C54-titanium disilicide, (001)-oriented surface, 10.6 Å thick film; PW91; vacuum work function 3.7 eV; vs expt.: TiSi2 (Fddd): work function 4.53 eV (photoemission in ultrahigh vacuum)
Sb2STe2 (R3m), two-dimensional structure, 3L; LDA (remark: doubtful); vacuum work function 5.9 eV; vs expt.: Sb2STe2 (R-3m): work function 5 eV (single crystal, (0001) face, two-photon photoemission)
L12 La3In (Pm-3m), (111)-oriented surface, 8.8 Å thick film; r2SCAN; vacuum work function 3.1 eV
bcc Fe (Im-3m), (001) surface, 7.0 Å film; AM05; vacuum work function 3.6 eV; vs expt.: work function 4.4 eV ((001) face, approximate value)
CaZn3O4 (Amm2), (010)-oriented surface, 7.8 Å thick film; PBEsol (remark: doubtful: the cell's symmetry or starting geometry may have kept it from a lower structure); vacuum work function 5.4 eV
thallium (Tl), (0001)-oriented slab, thickness ≈ 14 Å, In substituted for the outermost Tl; PBE; vacuum work function 3.7 eV
orthorhombic nickel germanide (Pnma), (010)-oriented surface, 5.2 Å thick film; vdW-DF-cx; vacuum work function 4.4 eV
Ca2Au2Pb (P4/mbm), (100)-oriented surface, 4.0 Å thick film; PBEsol+D3(BJ); vacuum work function 3.3 eV
Pt2AuAg (C2/m), (010)-oriented surface, 8.4 Å thick film; WC; vacuum work function 4.8 eV
MnP-type PdSi (Pnma), (001) surface, 15.2 Å film; r2SCAN+rVV10+SOC; vacuum work function 4.8 eV
Fe3CoNi2 (C2/m), (010)-oriented surface, 7.2 Å thick film; r2SCAN; vacuum work function 4.6 eV
TiNiSi2 (Pmn21), (100)-oriented surface, 3.8 Å thick film; LDA; vacuum work function 4.7 eV